formula; symmetry; functional; volume [Å3/atom]; experimental value
half-Heusler TiPtSn; F-43m, No. 216; r2SCAN+rVV10; 20; volume 19.48 Å³/atom (diffraction)
Tb5Cu2Bi; I4/mcm, No. 140; DFT-r2SCAN; 26; -
monoclinic Sr2CdWO6; -; DFT-HSE06; 14; -
lithium hexafluoroplatinate(IV); P42/mnm, No. 136; r2SCAN+rVV10; 11; volume 10.93 Å³/atom (150 K, diffraction)